Calculated properties

Calculations on tetragonal Gd2InGe2 (gadolinium indium germanide) (P4/mbm, No. 127) with PBE+U yield a unit-cell edge length a of 7.500 Å and a length of lattice vector c of 4.238 Å. Measurements on Gd2InGe2 (P4/mbm) find a = 7.339, c = 4.23 Å (single crystal, 120 K, single-crystal X-ray diffraction).
Calculations on trigonal CaZnO2 (calcium zinc oxide) (P3m1, No. 156) with PBEsol yield a unit-cell edge length a of 3.225 Å, a length of lattice vector c of 15.33 Å, a density of 4.958 g/cc, an average nearest-neighbour interatomic distance of 2.238 Å, a min. O–1NN distance of 2.196 Å and a longest O–X distance (X = first-shell neighbor) of 2.340 Å.
With PBE, we obtain for rhombohedral Ni3S2 (nickel sulfide) (R32, No. 155) ((0001)-plane biaxial strain: +1.5%) a unit-cell edge length a of 5.809 Å, a length of lattice vector c of 7.066 Å, a density of 5.795 g/cc, an average nearest-neighbour interatomic distance of 2.281 Å, a min. Ni–1NN distance of 2.281 Å and a longest Ni–X distance (X = first-shell neighbor) of 2.566 Å. In experiments on unstrained Ni3S2 (heazelwoodite, rhombohedral, R32), a = 5.746, c = 7.134 Å. In experiments on unstrained Ni3S2 (heazlewoodite, R32), the density is 5.87 g/cm³ (calculated from X-ray cell).
With PBEsol, we obtain for monoclinic MnNi3O4 (manganese nickel oxide) (P2/m, No. 10) a unit-cell edge length a of 2.974 Å, a b of 5.872 Å, a length of lattice vector c of 4.162 Å, a density of 6.741 g/cc, an average nearest-neighbour interatomic distance of 2.075 Å and a lattice parameter β (conventional cell) of 90.21 degrees.
With PBEsol, we obtain for wurtzite LiF (P63mc, No. 186) ((0001)-plane biaxial strain: +1%) a unit-cell edge length a of 3.128 Å, a length of lattice vector c of 4.732 Å, a density of 2.148 g/cc, an average nearest-neighbour interatomic distance of 1.870 Å, a min. Li–1NN distance of 1.870 Å and a longest Li–X distance (X = first-shell neighbor) of 1.880 Å. In the lab, unstrained LiF (rock-salt, Fm-3m) shows a density of 2.6 g/cm³.
With PBE, we obtain for orthorhombic MgSiN2 (Pna21) a unit-cell edge length a of 5.309 Å, a b of 6.495 Å, a length of lattice vector c of 5.027 Å, a density of 3.081 g/cc, an average nearest-neighbour interatomic distance of 1.836 Å and a min. Mg–1NN distance of 2.081 Å. Experimentally, it has a = 5.272, b = 6.473, c = 4.986 Å (300 K, time-of-flight neutron powder diffraction, on the paper's own axes) and a density of 3.12 g/cm³ (X-ray density, X-ray powder diffraction).
Calculations on trigonal MgZnO2 (magnesium zinc oxide) (P3m1, No. 156) with PBEsol yield a unit-cell edge length a of 3.267 Å, a length of lattice vector c of 5.130 Å, a density of 4.261 g/cc, an average nearest-neighbour interatomic distance of 1.973 Å, a min. Mg–1NN distance of 1.965 Å and a longest Mg–X distance (X = first-shell neighbor) of 1.989 Å.
Calculations on CaCu5-type Co5La ((0001)-plane biaxial strain: +0.75%) with PBE yield a unit-cell edge length a of 5.074 Å, a length of lattice vector c of 3.927 Å, a density of 8.224 g/cc, an average nearest-neighbour interatomic distance of 2.530 Å, a min. Co–1NN distance of 2.450 Å and a longest Co–X distance (X = first-shell neighbor) of 2.537 Å. When unstrained Co5La (P6/mmm) is measured, a = 5.11, c = 3.97 Å and the density is 8.03 g/cm³ (approximate).